According to the free ion's multiplets, tetragonal Sm3Bi5 [I4/mmm, no. 139] has a theoretical free-ion effective moment per f ion at room temperature of 1.6 μ_B. At the r2SCAN+U level, monoclinic Rb2MnI4 [P21/m, no. 11] (remark: the magnetic order is undecided) shows a maximum magnetic moment on an individual atom of 4.51 μ_B, a saturation magnetic polarisation Js of 0.00 T and an energy of the lowest non-ferromagnetic order relative to the ferromagnetic state of 0.0 meV per magnetic atom. At the r2SCAN+rVV10 level, orthorhombic KPbBi [Pnma, no. 62] shows a shear modulus G of 6 GPa and a modulus of elasticity in tension of 17 GPa. At the r2SCAN+U fit to orders level, orthorhombic MnTcO3 [Pnma, no. 62] (transition: Néel) shows a T_N^MF (total-energy mapping) of 647 K, a paramagnetic Curie temperature θp by total-energy mapping of magnetic orders of -620 K, a magnon bandwidth W from a fit to the energies of magnetic configurations of 143 meV and a magnon velocity vm by energy-mapping analysis of 17.8 km s⁻¹. At the DFT (r2SCAN) level, hexagonal GdNi2Al3 [P6/mmm, no. 191] shows a magnetic moment of 0.00 μB per atom. At the hybrid DFT (HSE06) level, hexagonal WMoSe2S2 [P-6m2, no. 187] shows a theoretical smallest direct band-gap energy Eg,dir of 1.47 eV. As measured, WMoSe2S2 (alloy, P63/mmc) has an optical gap of 1.74 eV (nanostructure, UV-Vis absorbance). At the r2SCAN+U level, triclinic Na2NiAlO4 [P-1, no. 2] shows a mean altermagnetic band splitting of 0.000 eV, a largest altermagnetic splitting between spin-up and spin-down bands of 0.00 eV and a degree of spin polarisation of a current flowing in the best direction of 0.0 %. At the r2SCAN+U level, CsKCo2O5 [R-3m] shows a formation energy of -1.21 eV per atom.